Computed values

Calculations on SnSi5C6 in P3m1 (-0.8% biaxial strain in the (0001) plane) with HSE06 yield a computed band gap of 1.49 eV. When SiO2 (phase not stated) is measured, the formation enthalpy is -910.9 kJ/mol (298 K). With r²SCAN, we obtain for SiO2 in P6322 a formation energy of -3.01 eV per atom. As measured, HgNa2O2 (I4/mmm) has a = 3.42 Å. With PBEsol, we obtain for HgNa<sub>2</sub>O<sub>2</sub> in I4/mmm a lattice constant a of 3.399 Å, a lattice constant c of 13.35 Å, a density of 5.997 g/cm³, a mean distance to the nearest neighbour of 2.127 Å, a shortest distance from Na to its first shell of neighbours of 2.334 Å and a longest distance from Na to its first shell of neighbours of 2.431 Å. Measurements on Lu2Si2O7 (C2/m) find a volume of 12.51 Å³/atom (293 K, diffraction). Calculations on Lu<sub>2</sub>Si<sub>2</sub>O<sub>7</sub> in C2/m with HSE06 yield a volume of 12.6 Å³ per atom. Calculations on FeHfBa<sub>2</sub>O<sub>6</sub> in Fm-3m with PBEsol (remark: doubtful) yield a longitudinal speed of sound in a polycrystal of 6.374 km/s, a transverse speed of sound in a polycrystal of 3.700 km/s and an elastic Debye temperature of 525.0 K. With HSE06, we obtain for PbIn<sub>2</sub>SrCl<sub>6</sub> in R3 (cell parameters taken from CaIn<sub>2</sub>PbCl<sub>6</sub>) a computed smallest direct gap of 3.982 eV. Calculations on Cu3AgCl4 in I-42m with GW (G₀W₀@HSE06) yield a computed smallest direct gap of 2.454 eV. Calculations on Ni<sub>2</sub>PdCo<sub>2</sub> in C2/m with optB88-vdW (remark: doubtful: it includes the strain energy of another functional's geometry) yield a formation energy of 0.07 eV per atom. With PET-OMAD-S (machine-learned potential), we obtain for Bi<sub>2</sub>In<sub>4</sub>Ca in C2/m a bulk modulus of 42 GPa. With PET-OMat-S (machine-learned potential), we obtain for Ni<sub>2</sub>Mo<sub>3</sub>V<sub>3</sub> in R32 a shear modulus (Hill average) of 86.68 GPa, a Young's modulus (Hill average) of 229.4 GPa, a highest zone-centre vibration of the computed cell of 303.7 cm⁻¹, an energy of mixing from V3Ni and Mo3Ni in the Pm-3n structure of -21.78 meV/atom, a Poisson's ratio (Hill average) of 0.324 and a longitudinal speed of sound in a polycrystal of 6.252 km/s. With WC, we obtain for Al<sub>5</sub>Ta in Amm2 a volume of 16.2 Å³ per atom. Calculations on Sn<sub>2</sub>TiSc<sub>3</sub>N<sub>2</sub> in P3m1 with PBEsol+DMFT yield a largest lasting moment of a d shell in the paramagnet of 0.149 μB, a largest instantaneous moment of a d shell of 1.575 μB and a mass enhancement of the quasiparticles of 1.096. Calculations on Au<sub>3</sub>AgCs<sub>6</sub>I<sub>2</sub> in I4mm with MACE-MPA-0+D3(BJ) (machine-learned potential) yield a volume of 41.2 Å³ per atom. In the lab, unstrained VAg2PO6 (C2/m) shows a volume of 12.33 Å³/atom (diffraction). With r²SCAN, we obtain for VAg<sub>2</sub>PO<sub>6</sub> in C2/m (ε<sub>biax</sub> = +1% in the (010) plane) a volume of 12.4 Å³ per atom. With PBEsol, we obtain for AlZnTi in Immm a density of states within about 0.2 eV of the Fermi level of 0.394 states/eV per atom, a shear modulus (Hill average) of 89.11 GPa, a Young's modulus (Hill average) of 213.9 GPa, a Drude plasma energy (mean over directions) of 2.444 eV, a resistivity times mean free path, ρλ (mean over directions) of 28.22 10⁻¹⁶ Ω m² and a Poisson's ratio (Hill average) of 0.200. Calculations on Lu4S4TeSe in C2/m with PBEsol yield a shear modulus (Hill average) of 29.77 GPa, a Young's modulus (Hill average) of 75.28 GPa, a highest zone-centre vibration of the computed cell of 330.3 cm⁻¹, an energy of mixing from Lu2S2Se and Lu2S2Te in the Immm structure of 11.98 meV/atom, a Poisson's ratio (Hill average) of 0.264 and a longitudinal speed of sound in a polycrystal of 3.751 km/s.